Computed values

Hf₂MoAg (space group Fm3̄m, no. 225)
functional: PBEsol
energy of formation: -0.1 eV/atom

GaAlAs₂ (space group P3m1, no. 156), +1.5% biaxial strain in the (0001) plane
functional: r2SCAN
remark: doubtful: two programs disagree under PBEsol
lattice thermal conductivity along the c axis at 300 K: 34.09 W/(m K)
experiment: unstrained Al0.5Ga0.5As (alloy, F-43m): thermal conductivity = 11 W/(m K) (alloy)

InGa5P3As3 (space group P3m1)
functional: HISS
calculated band gap: 1.3 eV

Hf₂Pb (space group I4/mcm, no. 140)
functional: HSE06
volume: 23 Å³/atom

LuFClI (space group R3m, no. 160)
functional: SevenNet-l3i5+D3(BJ) (machine-learned potential)
remark: without LO-TO splitting
top optical phonon: 307 cm-1

LuInB₂O₆ (space group R3̄, no. 148)
functional: PBEsol
volume: 11 Å³/atom

CaSn₂ (space group P3̄m1, no. 164)
functional: PET-OMat-S (machine-learned potential)
lowest optical phonon at the zone centre (negative if imaginary): 118.2 cm⁻¹

TiRh₄Zn₂Al (space group P4/mmm, no. 123)
functional: PBEsol
bulk modulus: 213 GPa

Sn2SeS3 (space group R-3m), +2.4% biaxial strain in the (0001) plane
functional: PBEsol
volume: 25 Å³/atom

SbBP₂ (space group P3m1, no. 156)
functional: optB88-vdW
volume: 19 Å³/atom

S (space group C222₁, no. 20), -0.75% biaxial strain in the (001) plane
functional: HSE06+D3
volume: 28 Å³/atom
experiment: unstrained S (Fddd): volume = 25.78 Å³/atom (diffraction)

Nb₃Pd₂ (space group I4/mmm, no. 139), +1.5% biaxial strain in the (001) plane
functional: PBEsol
lowest optical phonon at the zone centre (negative if imaginary): 77.89 cm⁻¹

Mg₃BN₃ (space group P4/mmm, no. 123), started as P4/mmm
functional: AM05
volume: 11 Å³/atom
experiment: Mg3BN3 (P63/mmc): volume = 12.46 Å³/atom (diffraction)

Rb₂SeCl₄I₂ (space group I4/m, no. 87)
functional: MACE-MPA-0 (machine-learned potential)
lowest optical phonon at the zone centre (negative if imaginary): 26.65 cm⁻¹

LiCaN (space group P42/mmc)
functional: LDA
energy of formation: -1.1 eV/atom
experiment: LiCaN (Pnma): formation enthalpy = -217 kJ/mol, or -0.749 eV/atom (powder, high-temperature oxide melt drop solution calorimetry)

Cs3PS3 (space group R3m)
functional: SevenNet-l3i5 (machine-learned potential)
lowest optical phonon at the zone centre (negative if imaginary): 38.99 cm⁻¹